Calculated properties

Cd$_{3}$SeTe$_{2}$ (I4/mmm, tetragonal) was studied in WC, where its mean atomic volume equals 26 Å³ per atom.
SrAg5 (F-43m) was studied in HISS, where its mean atomic volume equals 22 Å³ per atom. In the lab, SrAg5 (P6/mmm) shows a volume of 21.47 Å³/atom (diffraction).
Hf$_{3}$VS$_{4}$Te$_{4}$ (P3m1, trigonal) was studied in rVV10, where its mean atomic volume equals 26 Å³ per atom.
Within PET-OMat-S (machine-learned potential), Ni5RuWNb (Pmm2, no. 25) is found to have a mean atomic volume of 13 Å³ per atom.
Within DFT-LDA, TiZrSe$_{4}$ (C2/m, monoclinic) is found to have a mean atomic volume of 23 Å³ per atom. In the lab, TiZrSe4 (P2/m) shows a volume of 23.13 Å³/atom (diffraction).
C8H10N2O3 (Cc) (at 2 GPa) was studied in rVV10, where its mean atomic volume equals 8 Å³ per atom. As measured, C8H10N2O3 (Cc) at ambient pressure has a volume of 10.17 Å³/atom (223 K, diffraction).
Within r²SCAN, AlIrBaO$_{6}$ (P312, trigonal) is found to have a mean atomic volume of 14 Å³ per atom.
Within MACE-MPA-0 (machine-learned potential), B-Ta$_{2}$O$_{5}$ is found to have a mean atomic volume of 12 Å³ per atom. In the lab, Ta2O5 (Pmmm) shows a volume of 12.73 Å³/atom (diffraction).
CuScF$_{6}$ (R$\bar{3}$m, rhombohedral) was studied in GGA-PBEsol, where its mean atomic volume equals 10 Å³ per atom.
Ti$_{3}$Si$_{4}$C$_{7}$ (R3m, rhombohedral) (+2.4% equibiaxial strain in (0001)) was studied in r²SCAN, where its mean atomic volume equals 12 Å³ per atom.
Within rev-vdW-DF2, rhombohedral P is found to have a mean atomic volume of 16 Å³ per atom. When P (Cmce) is measured, the volume is 19.03 Å³/atom (293 K, diffraction).
Within MACE-MPA-0 (machine-learned potential), PdRhO$_{2}$ delafossite is found to have a mean atomic volume of 13 Å³ per atom.
InGaB2P4 (C2) (Amm2 order) was studied in GGA-PBEsol, where its mean atomic volume equals 17 Å³ per atom.
Within MACE-MPA-0 (machine-learned potential), Nb4MnRu (Pmma) is found to have a mean atomic volume of 16 Å³ per atom.
Within GGA-PBEsol, YCaSe$_{2}$ (R$\bar{3}$m, rhombohedral) (+4.5% equibiaxial strain in (0001)) is found to have a mean atomic volume of 25 Å³ per atom.
Within GGA-PBEsol, HfCr$_{4}$Se$_{8}$ (P$\bar{3}$m1, trigonal) is found to have a mean atomic volume of 19 Å³ per atom.